Simulation summary

Experiment gives PtBi (P63/mmc) a volume of 22.13 Å³/atom (diffraction). WC gives NiAs-type PtBi [P63/mmc] an atomic volume of 22.8 Å3/atom.
As measured, TaSi2 (P6422) has a volume of 14.47 Å³/atom (diffraction). DFT-r2SCAN gives tantalum disilicide [I4/mmm] an atomic volume of 14.6 Å3/atom.
Experimentally, SiO2 (P3121) has a volume of 12.56 Å³/atom (diffraction). DFT (LDA) predicts that quartz (silicon dioxide) [P3_121] has an atomic volume of 11.4 Å3/atom.
When unstrained HSi (P-3m1) is measured, the volume is 17.15 Å³/atom (diffraction). rev-vdW-DF2 gives HSi [P-3m1] (-3% biaxial strain parallel to (0001)) an atomic volume of 15.6 Å3/atom.
PBE+D3(BJ) predicts that ordered In0.75Ga0.25Te [P3m1] (+2% biaxial strain parallel to (0001)) has an atomic volume of 34.9 Å3/atom.
PBE+D3 predicts that ordered AlSb0.75P0.25 [P-43m] (+2% strain applied along the [111] axis) has an atomic volume of 27.3 Å3/atom.
Stillinger-Weber (force field) predicts that Hg2STe [P3m1] has an atomic volume of 29.0 Å3/atom.
DFT-PBEsol predicts that Al3Ni2Pt [Fmm2] (-1.2% strain applied along the [100] axis) has an atomic volume of 13.2 Å3/atom.